First-principles data

LDA run on AlB2-type niobium diboride (remark: without LO-TO splitting) finished: highest Γ-point phonon frequency = 813 cm^-1
GLLB-SC run on K2Se3 (potassium triselenide) in Cmc2_1 finished: theoretical band gap = 1.5 eV
PBE run on rhombohedral lanthanum ferrite in R-3c, -3% (0001) biaxial strain finished: strain perpendicular to the (0001) plane = 2.552 %
PET-MAD-S 1.6 (machine-learned potential) run on MgSiPAs in R3m finished: frequency of the lowest Γ-point optical mode (negative values denote imaginary frequencies) = 63.48 cm^-1
LAK run on HgPbBi2 in P4/mmm finished: DOS near EF (about ±0.2 eV) = 0.501 states/eV per atom, average Fermi velocity = 9.949 10⁵ m/s
HSE06@PBE run on Na4RuIrO6 in C2, ε = +1.5% along [100], all other strain components zero finished: largest single-site spin moment (m_max) = 1.524 μ_B
GFN1-xTB (tight binding) run on SiGe7 in P3m1, -4.5% uniaxial strain along [0001], other dimensions held finished: frequency of the lowest Γ-point optical mode (negative values denote imaginary frequencies) = 36.42 cm^-1
PBEsol run on Zr2TiVSi8 in P2 finished: DOS near EF (about ±0.4 eV) = 0.313 states/eV per atom
PBEsol run on GeSi3 in P3m1 finished: elastic stiffness coefficient c33 = 200.9 GPa, elastic stiffness coefficient c44 = 46.13 GPa, Poisson's ratio from the Hill-averaged bulk and shear moduli = 0.226, Vickers hardness HV from an empirical formula = 8.875 GPa, aggregate compressional wave velocity VP = 7.247 km/s, polycrystalline shear wave velocity = 4.314 km/s
GW (G0W0 from PBE) run on MoSSe in P-3m1 (remark: doubtful) finished: theoretical band gap = 0.9 eV; vs expt.: MoSSe (P3m1): band gap 1.96 eV (film, 1 layer, 13 K, scanning tunnelling spectroscopy)
PET-OMat-S (machine-learned potential) run on CdHgSTe in P3m1 finished: formation energy per atom = -0.3 eV/atom
r2SCAN run on NiCu9 in P-6m2 finished: average volume per atom = 11 A^3/atom